Simulation summary

crystal	symmetry	theory	energy of formation [eV/atom]	experiment
CsCl-type NiGa	-	DFT-r2SCAN	-0.4	formation enthalpy -91 kJ/mol (B2)
TlSc3Te5	C2/m, #12	DFT-HSE06	-1.3	-
zinc-blende MnSe	F-43m	r²SCAN+rVV10	-0.9	MnSe (cubic, Fm-3m): formation enthalpy -155.6 kJ/mol, or -0.8063 eV/atom (298 K)
cupric molybdate-III	-	r²SCAN+U	-1.6	formation enthalpy -225 kcal/mol (298 K)
TaW2As3	P-6m2, #187	r²SCAN+rVV10	-0.1	-
Na2YSbO	P4/mmm	DFT-r2SCAN	-1.6	-
LiMnAu6	Fm-3m	DFT-r2SCAN	-0.3	-
PdAu3S8	P2/m, #10	vdW-DF-cx	0.0	-
Mg2HgCdS4	Pmn21	DFT-r2SCAN	-1.1	-
Y2W3O12	P-1	DFT-r2SCAN	-2.8	Y2W3O12 (Pbcn): formation enthalpy -4740 kJ/mol
Mg3P2	Ia-3	DFT-r2SCAN	-0.8	formation enthalpy -466 kJ/mol (cubic)
Ga2Se5	P21212	r²SCANh	-0.5	-
TmSiO	P63mc, #186	DFT-r2SCAN	-2.4	-
LaAl3(BO3)4	R32	DFT-HSE06	-2.9	-
VNiPt2	I4/mmm	DFT-r2SCAN	-0.5	-
PtZn4	Im-3m, #229	DFT-r2SCAN	-0.3	-
Li2AuSn2	I41/amd, #141	DFT-r2SCAN	-0.3	-
germanium(II) telluride (GeTe)	Pnma, #62	r²SCAN+rVV10	0.0	GeTe (R3m): formation enthalpy -7.8 kcal/mol (298 K)
bismuth sulphide (Bi2S3)	R-3m, #166	r²SCAN+rVV10	-0.4	Bi2S3 (Pnma): formation enthalpy -143.1 kJ/mol (298 K, tabulated standard enthalpy of formation)
MgNi3B2	P6222, #180	DFT-r2SCAN	-0.4	-
Sr3AgHBrF3	Pmmn	DFT-r2SCAN	-2.7	-
LaTiN2	Pnma	DFT-r2SCAN	-1.7	-
Li2Mg3Ge2Te6	R-3m	r²SCAN+rVV10	-0.7	-
ScTa2CN2	R-3m, #166	DFT-r2SCAN	-1.4	-